First-principles data

Compound  Space group  Case  Method  Remark  Calculated energy band gap [eV]  lab value
RbScS2  R-3m  -  HSE06  -  2.8  -
double perovskite lanthanum zinc titanate(010)  -  slab thickness = 5.6 Å  HSE12s  -  4.7  bulk La2ZnTiO6 (P21/c): band gap = 3.9 eV (powder, diffuse reflectance)
SrMgZnSb2O8  #143  -  r2SCAN  doubtful: two programs disagree under PBEsol  2.6  -
ZrPtSSe3  #8  -  sX-LDA  -  0.6  -
Rb2MgCdF6  Fm-3m  (110) surface, 6.0 Å film  HSE06  -  5.3  -
BaSiF6  Fm-3m  -  rev-vdW-DF2  -  6.5  -
Ti5Mo  #2  -  HSEsol  -  0.0  -
InSb2O4Cl  P4/mmm  -  HSE06  -  1.9  -
Ti2TaP  #63  -  PBEsol+DMFT  -  0.0  -
Al4AsSb3  #121  -  OFR2  -  1.2  -
Ti4CuGaN2(11-20)  #187  slab thickness = 5.9 Å  HSE06  -  0.0  -
KAuBr3(100)  #12  slab thickness = 16.2 Å  HISS  -  1.4  -
Ba2SrCa  #216  -  HSE06  -  0.0  -
YRu2GeSi  I4mm  -  LDA  -  0.0  -
La3Ir  Pnma  (100) surface, 11.0 Å film  r2SCAN  -  0.0  -
powellite (calcium molybdate)  -  -  HISS  -  5.8  band gap = 3.87 eV (powder, optical band gap)